Crystal	Space group	System	Theory	Remark	Result	observed
rhombohedral Cs2PbBi2Te5	R3m, No. 160	-	r²SCAN	-	high-frequency dielectric constant ε∞ (r2SCAN) 11.21	-
tetragonal YRh2B2C	I4/mmm, No. 139	-	anisotropic Eliashberg theory in PBEsol	-	Tc obtained by solving the anisotropic Eliashberg equations 0.3 K	-
cubic LuZrRh2	Fm-3m, No. 225	-	GGA-PBEsol	-	ω_log 11.8 meV; clean-limit London penetration depth 44 nm; superconducting coherence length in the clean limit 182 nm; relative width of the superconducting gap distribution on the Fermi surface 81 %; λ⟨ω²⟩ 121 meV²	-
hexagonal Mg3N	P6_3/mmc, No. 194	-	r²SCAN	-	ΔEf -0.49 eV atom⁻¹	-
tetragonal CaCoGeH	P4/nmm, No. 129	-	r²SCAN	-	calculated electronic band gap 0.00 eV	-
tetragonal Sc3BN	I4mm, No. 107	-	r2SCAN with the coupling to phonons	-	γ (r2SCAN) 11.58 mJ/(mol K²)	-
orthorhombic AgNdTe2	Pnma, No. 62	temperature: 300	Boltzmann equation in PET-OMat, on a structure that the potential relaxed and DFT didn't	-	mean ratio of phonon linewidth to phonon frequency at room temperature from the Boltzmann equation with MLIP force constants 14.5 %	-
tetragonal RbPb2Br5	I4/mcm, No. 140	-	DD-r2SCANH with spin-orbit coupling	-	calculated electronic band gap 3.97 eV	optical gap 3.47 eV (polarized optical absorption edge)
orthorhombic KMoSbO6	Ima2, No. 46	-	HSE06	-	calculated electronic band gap 3.92 eV	-
cubic Sc2RuPd	Fm-3m, No. 225	-	GGA-PBEsol	-	crystal density 7.49 g cm⁻³; DOS at the Fermi level 0.36 per eV per atom	-
trigonal Sn2AsI2	P-3m1, No. 164	-	r2SCAN+rVV10	-	crystal density 5.84 g cm⁻³; E_compound − E_competing phases 78 meV per atom; cohesive energy 2.85 eV atom⁻¹; DOS at the Fermi level 0.47 per eV per atom	-
chalcopyrite CuGaSe2	-	-	r²SCAN	-	crystal density 5.54 g cm⁻³; E_compound − E_competing phases -42 meV per atom; cohesive energy 3.52 eV atom⁻¹	density 5.57 g/cm³ (chalcopyrite, 298 K), cohesive energy 3.456 eV per atom (heat of atomization)
trigonal ZnGaON	P3m1, No. 156	-	r²SCAN	-	crystal density 5.92 g cm⁻³; E_compound − E_competing phases 5 meV per atom; cohesive energy 4.13 eV atom⁻¹	-
monoclinic Ag2SnBr6	Cm, No. 8	-	r2SCAN+rVV10 with independent particles and r2SCAN+rVV10's gap	-	IPA optical dielectric constant 5.73; spread of the absorption onset energy E_onset between polarisations 0.23 eV	-
rhombohedral KSnSb	R-3m, No. 166	-	r2SCAN+rVV10, averaged at 300 K	-	⟨mh*⟩ 0.35 m₀	-
monoclinic CrOsAs4	P2/m, No. 10	-	r²SCAN	-	average electron effective mass 1.01 m₀	-
hexagonal LuBe5	P6/mmm, No. 191	-	r²SCAN	-	average volume per atom 11.0 Å³ per atom	-
trigonal KSnSiH	P3m1, No. 156	-	r²SCAN	-	crystal density 3.20 g cm⁻³; E_compound − E_competing phases 43 meV per atom; cohesive energy 2.96 eV atom⁻¹	-
orthorhombic Be2Os(CN)6	Immm, No. 71	-	r²SCAN	-	crystal density 2.15 g cm⁻³; E_compound − E_competing phases 130 meV per atom; cohesive energy 6.20 eV atom⁻¹	-
hexagonal Ba2AlGeSi2	P-6m2, No. 187	-	PBEsol with the coupling to phonons	-	Sommerfeld constant γ 11.92 mJ/(mol K²)	-
cubic LiMgIrGe	F-43m, No. 216	wavelength: 532, thickness: 10	GGA-PBEsol	-	color coordinate b* -2; chroma in the L*a*b* color space 4; fraction of incident solar radiation absorbed by a flat surface 37 %; luminous transmittance in daylight (10 nm film) 40 %; hyperbolic bandwidth 0.00 eV; reflectance difference between polarizations at 532 nm 0 points	-
rhombohedral SrIn2Se2	R-3m, No. 166	-	r2SCAN+rVV10	-	ΔEf -1.15 eV atom⁻¹	-
tetragonal BaEuS6	P-4, No. 81	-	time-dependent LDA	-	position of the main maximum of −Im(1/ε) in TD-DFT 21.8 eV	-
monoclinic Rb2BrF3	C2/m, No. 12	-	r2SCAN+rVV10	-	ΔEf -2.22 eV atom⁻¹	-
hexagonal NaBeBO3	P6_3/m, No. 176	-	r2SCAN+rVV10	-	crystal density 2.54 g cm⁻³; E_compound − E_competing phases 36 meV per atom; cohesive energy 5.93 eV atom⁻¹	-
orthorhombic Sr3Sc2O5I2	Cmcm, No. 63	-	r²SCAN	-	lightest principal electron mass 0.58 m₀; conduction-band density of states effective mass 1.46 m₀; interband spacing to the next-higher band at the electron band edge 0.23 eV; minimum interband spacing to the next-higher band over near-edge electron states 0.12 eV; magnitude of the exchange splitting of the conduction band edge 0.00 eV; lowest hole effective mass in any crystal direction 0.83 m₀	-
TaNiB2	Pnma	-	r²SCAN	-	ΔEf -0.67 eV atom⁻¹	-
tetragonal Li4UO5	I4/m, No. 87	-	PET-OMat, Reuss's bound at 300 K (on a structure that the potential relaxed and DFT didn't)	-	MLFF Reuss bound on the bulk modulus at room temperature 64 GPa	-
BiZnF6	R-3	-	r2SCAN+rVV10	-	spectral width of the transparent region above the lowest plasmon frequency 0.62 eV; hyperbolic bandwidth 0.15 eV; chroma in the L*a*b* color space 35; CIELAB lightness 47; red–green coordinate a* 13; color coordinate b* 33	-
tetragonal NaLaOS	P4/nmm, No. 129	-	r2SCAN+rVV10	-	ΔEf -2.60 eV atom⁻¹	-
rhombohedral Ti4GaC3	R-3m, No. 166	-	GGA-PBEsol	-	intrinsic (phonon-limited) resistivity along the easy transport direction at room temperature 14.69 uOhm cm; resistivity anisotropy ρ_max/ρ_min 1.78; ρph(77 K) from Ziman's resistivity formula 1.67 uOhm cm; temperature coefficient of the phonon-limited resistivity at room temperature 0.45 % per K; Drude scattering time τ at room temperature 25.3 fs; ħω_p (PBEsol) 3.35 eV	-
monoclinic Nd2Ti3O9	C2/m, No. 12	-	r²SCAN	without LO-TO splitting	maximum zone-center phonon frequency (no LO-TO splitting) 948 cm⁻¹	-